DFT (LDA) predicts that Al2MgSe4 (R-3m, no. 166) (remark: without LO-TO splitting) has a highest-frequency Γ mode without LO–TO splitting of 477 cm^-1. DFT-PBEsol gives PtIrW2 (Pmmm, no. 47) (remark: without LO-TO splitting) a highest-frequency Γ mode without LO–TO splitting of 202 cm^-1. DFT-PBEsol predicts that InNbO4 (F-43m) (remark: without LO-TO splitting) has a highest-frequency Γ mode without LO–TO splitting of 973 cm^-1. In experiments on InNbO4 (P2/c), the highest zone-centre phonon is 817 cm⁻¹ (powder, Raman spectroscopy). DFT-r2SCAN predicts that RhMoZrHf (P4mm, no. 99) (remark: doubtful: differences from other cells or methods may come from unequal k-meshes, smearings or other settings; without LO-TO splitting) has a highest-frequency Γ mode without LO–TO splitting of 216 cm^-1. DFT-r2SCAN predicts that Cd2Hg2STe3 (Pmm2) (remark: without LO-TO splitting) has a highest-frequency Γ mode without LO–TO splitting of 230 cm^-1. PET-MAD-S 1.6 (machine-learned potential) predicts that Y2ScInN4 (P4/mmm) (-1% biaxial strain in the (001) plane) (remark: without LO-TO splitting) has a highest-frequency Γ mode without LO–TO splitting of 485 cm^-1. HISS gives CsTlK2I4 (P2/m) (remark: without LO-TO splitting) a highest-frequency Γ mode without LO–TO splitting of 113 cm^-1. DFT-PBEsol predicts that PdY2N2 (I4/mmm, no. 139) (remark: without LO-TO splitting) has a highest-frequency Γ mode without LO–TO splitting of 601 cm^-1. DFT-r2SCAN predicts that Ta2N (P63/mmc, no. 194) (at the lattice parameters of Mo2N) (remark: without LO-TO splitting) has a highest-frequency Γ mode without LO–TO splitting of 713 cm^-1. DFT-r2SCAN gives AuKCs3I2Cl (Pm, no. 6) (remark: without LO-TO splitting) a highest-frequency Γ mode without LO–TO splitting of 116 cm^-1. r2SCAN+rVV10 predicts that CaClI (P3m1, no. 156) (remark: without LO-TO splitting) has a highest-frequency Γ mode without LO–TO splitting of 219 cm^-1. optB88-vdW predicts that IrOI2 (Immm) (remark: without LO-TO splitting) has a highest-frequency Γ mode without LO–TO splitting of 774 cm^-1.